First-principles data

Within r2SCAN+D3(BJ), rhombohedral tin disulfide (R-3m, #166) is found to have a calculated density of 4.395 g/cm³, an average distance from each atom to its closest neighbor of 2.569 Å, a lattice parameter along the a axis of 3.659 Å, a length of lattice vector c of 53.61 Å and a minimum distance from Sn to any other atom of 2.569 Å. Experiment gives SnS2 (R-3m) a = 3.647, c = 53.118 Å (18R). Experiment gives SnS2 (P-3m1) a density of 4.5 g/cm³ (288 to 298 K). Within B3LYP, rhombohedral ZnB2GeO6 (R-3, #148) (remark: without LO-TO splitting) is found to have a top zone-centre optical mode of 1241 1/cm. Au2In2SeS3 (Cm) was studied in HSE (remark: without LO-TO splitting), where its top zone-centre optical mode equals 342 1/cm. Within SevenNet-0 (machine-learned potential), cubic PdCuAl2 (Fm-3m, #225) is found to have an atomic volume of 14 Å³ per atom. Within GGA-PBEsol, tetragonal LaCoAl5 (P4/mmm, #123) is found to have a density of states N(E) averaged over approximately EF ± 0.2 eV of 0.283 states/eV per atom, a shear modulus (VRH average) of 66.98 GPa, a Young's modulus (Voigt–Reuss–Hill average) of 161.1 GPa, an elastic modulus C11 of 184.3 GPa, an elastic modulus C12 of 45.14 GPa and an elastic modulus C13 of 39.29 GPa. Pb2SiGe5 (Cm) was studied in HSE, where its ΔHf equals 0.2 eV/atom. Within r²SCAN, tetragonal Zr2PdCu3In2 (P-4m2, #115) is found to have a ΔHf of -0.4 eV/atom. trigonal LaAlWO6 (P312, #149) was studied in r²SCAN, where its CBM effective mass equals 1.27 mₑ. Within r²SCAN, tetragonal K2TlVSe4 (I-42m, #121) is found to have an atomic volume of 31 Å³ per atom. monoclinic Fr2Li2Hg2TeSe3 (C2, #5) was studied in r²SCAN, where its atomic volume equals 31 Å³ per atom. Within GGA-PBEsol, triclinic PbHg2MgTe3S (P1, #1) is found to have an atomic volume of 32 Å³ per atom. trigonal HgZn3S2Se2 (P3m1, #156) was studied in r²SCAN (remark: doubtful), where its average κL at 300 K equals 2.558 W/(m K), its c-axis component of the lattice thermal conductivity tensor at 300 K equals 1.310 W/(m K) and its direction-averaged lattice contribution to the thermal conductivity at 300 K with every element isotopically pure equals 2.624 W/(m K). Within r²SCAN, Ba2GeAl (R3m) is found to have an atomic volume of 39 Å³ per atom. tetragonal Ru2Pt3Ag (P4/mmm, #123) was studied in HSE, where its ΔHf equals 0.1 eV/atom. tetragonal CsMg4PAs2 (P4/mmm, #123) (-1% isotropic strain within the (100) plane) was studied in HSE, where its theoretical lowest direct band-gap energy E_dir equals 1.933 eV, its strain energy equals 1.179 meV per atom and its ⟨σ∥⟩ (tension positive) equals -0.729 GPa. Within HSE, tetragonal Pt2AlGaGe2 (P-4m2, #115) is found to have an energy relative to the composition-weighted average of PtGaGe and PtAlGe in their F-43m forms of -1.402 meV per atom. HfPtSSe3 (P3m1) (at 6 GPa) was studied in rVV10, where its atomic volume equals 21 Å³ per atom. Within r²SCAN, monoclinic IrPdIn (C2/m, #12) is found to have an electron-phonon mass enhancement parameter λ of 0.384 and a 300 K electron mean free path of 4.809 nm. tetragonal EuTi2Ir2 (I4/mmm, #139) was studied in GGA-PBEsol, where its bulk modulus B equals 140 GPa. Within GGA-PBEsol, CsPbAlCl6 (P312) (remark: without LO-TO splitting) is found to have a top zone-centre optical mode of 338 1/cm. Within PET-MAD-S 1.6+D3(BJ) (machine-learned potential), trigonal AlSiP (P3m1, #156) (ε_biax = -4.5% in the (0001) plane, all other strains zero) is found to have a strain energy of 59.31 meV per atom and a ⟨σ∥⟩ (tension positive) of -11.60 GPa. Within GGA-PBEsol, trigonal ordered Ge0.25Si0.75 (P3m1, #156) (under 2 GPa) (remark: doubtful: two programs disagree under PBEsol) is found to have a c-axis component of the lattice thermal conductivity tensor at 300 K of 47.68 W/(m K). In experiments on Ge0.25Si0.75 (alloy, amorphous), the thermal conductivity is 0.76 W/(m K) (298 K, cross-plane, sputtered film). trigonal YHf2N3 (P-3m1, #164) (under uniaxial strain of +2% in the [0001] direction) was studied in GGA-PBEsol, where its density of states N(E) averaged over approximately EF ± 0.2 eV equals 0.256 states/eV per atom, its strain energy equals 5.537 meV per atom and its σ_uniaxial (tensile > 0) equals 7.170 GPa. trigonal Ca3Cu2Zn2P4 (P-3m1, #164) (under uniaxial strain of -4.5% in the [0001] direction) was studied in r²SCAN, where its atomic volume equals 18 Å³ per atom. Measurements on unstrained Ca3Cu2Zn2P4 (P-3m1) find a volume of 18.71 Å³/atom (diffraction). Within r²SCAN, rhombohedral Hf5Si (R32, #155) (in the Ti5Si lattice) is found to have a lowest Γ-point phonon frequency excluding acoustic modes (imaginary reported as negative) of 84.85 1/cm. CdSiP2 (I-42d) was studied in r2SCAN+SOC (remark: doubtful: it includes the strain energy of another functional's geometry), where its ΔHf equals -0.3 eV/atom. In the lab, it shows a formation enthalpy of -108.8 kJ/mol. Within PET-OMat-S (machine-learned potential), tetragonal CdSiBi2 (I-42d, #122) (under uniaxial strain of +2% in the [100] direction) (remark: without LO-TO splitting) is found to have a top zone-centre optical mode of 279 1/cm. LaLuSeS (Cm) was studied in HSE, where its density of states N(E) averaged over approximately EF ± 0.4 eV equals 0.336 states/eV per atom. Within r²SCAN, Ti6In2O (Fm-3m) is found to have a ν_VRH of 0.310, an aggregate compressional wave velocity VP of 5.926 km s⁻¹, a polycrystalline transverse sound velocity of 3.111 km s⁻¹ and a Debye temperature (elastic) of 410.1 K. monoclinic MgAgGaS3 (Cm, #8) was studied in optPBE-vdW, where its atomic volume equals 23 Å³ per atom. orthorhombic TiMo2 (Cmcm, #63) was studied in PET-OMAD-S (machine-learned potential), where its lowest Γ-point phonon frequency excluding acoustic modes (imaginary reported as negative) equals 148.3 1/cm. K2Pt (Fm-3m) was studied in GGA-PBEsol, where its theoretical electronic band gap equals 1.4 eV.